At the PET-MAD-S 1.6 (machine-learned potential) level, RaBe₂P₂ (space group I4/mmm) shows a mean atomic volume of 19.2 A^3/atom.
At the DFT-PBEsol level, HfSi (hafnium monosilicide) (space group Cmcm) shows a mean atomic volume of 16.7 A^3/atom. Experimentally, HfSi (Pnma) has a volume of 16.97 Å³/atom (diffraction).
At the SevenNet-0 (machine-learned potential) level, In3GaP2Sb2 (space group R3m) shows an elastic tensor component C44 of 14.22 GPa, a Voigt-Reuss-Hill Poisson ratio ν_VRH of 0.332, an empirically predicted hardness H_V of 2.410 GPa, a longitudinal wave velocity of the polycrystalline aggregate of 3.546 km s⁻¹, a transverse sound velocity v_t of the polycrystalline aggregate of 1.779 km s⁻¹ and a θ_D from elastic constants of 192.0 K.
According to DFT-PBEsol, AgAlS₂ (silver aluminum sulfide) (space group P3m1) (+1.5% biaxial strain in (11-20), no Poisson relaxation) has a mean nearest-neighbour (NN) spacing of 2.415 angstrom, a shortest center-to-vertex distance in the Ag coordination polyhedron of 2.423 angstrom and a distance from silver to the furthest atom in its first coordination sphere of 2.706 angstrom.
At the DFT-PBEsol level, PbGe₂Si₃N₈ (space group R-3m) shows a θ_D from elastic constants of 762.8 K.
At the r2SCAN+rVV10 level, PbP (space group R3m) shows a calculated energy gap of 0.00 eV.
According to AFQMC, CsK₂P (space group Fm-3m) has an incompressibility of 21 GPa.
At the r2SCAN+SOC level, Ta₂Mo₂CN (space group P-3m1) shows an enthalpy of formation of -0.43 eV per atom.